First-principles data

| formula | space group | functional | volume [Å³/atom] | experiment |
|---|---|---|---|---|
| RbAg2NbO4 | I-42m | HSE06 | 17.4 | - |
| Nb2O5 | No. 35 | r2SCAN | 14.0 | Nb2O5 (C2/c): volume = 11.91 Å³/atom (diffraction) |
| CaIn2Te4 | No. 82 | r2SCAN+rVV10 | 36.3 | - |
| PbV3O6(PO4) | No. 33 | r2SCAN+U | 14.7 | - |
| AgCuB2S4 | No. 82 | HSEsol | 14.8 | - |
| LaMgCu2 | P63/mmc | PBE | 21.1 | - |
| ScCo2Ge2 | No. 139 | r2SCAN | 14.5 | - |
| TiI2F2 | No. 139 | r2SCAN+rVV10 | 25.4 | - |
| HfO2 | P4/nmm | HSE06 | 10.2 | HfO2 (P21/c): volume = 11.53 Å³/atom (diffraction) |
| KU2O6 | No. 100 | r2SCAN+U | 16.9 | - |
| Ru2VGa | No. 123 | r2SCAN | 13.4 | - |
| BeP2O6 | No. 169 | r2SCAN+rVV10 | 16.4 | BeP2O6 (P21/c): volume = 11.51 Å³/atom (diffraction) |
| MnPtF6 | R-3 | r2SCAN+U | 13.2 | volume = 13.30 Å³/atom (diffraction) |
| tetragonal KN3 | No. 140 | r2SCAN | 16.3 | volume = 16.62 Å³/atom (diffraction) |
| W4CoC2P2 | No. 115 | r2SCAN | 12.1 | - |
| LiMn2InO4 | No. 65 | r2SCAN+U | 11.0 | - |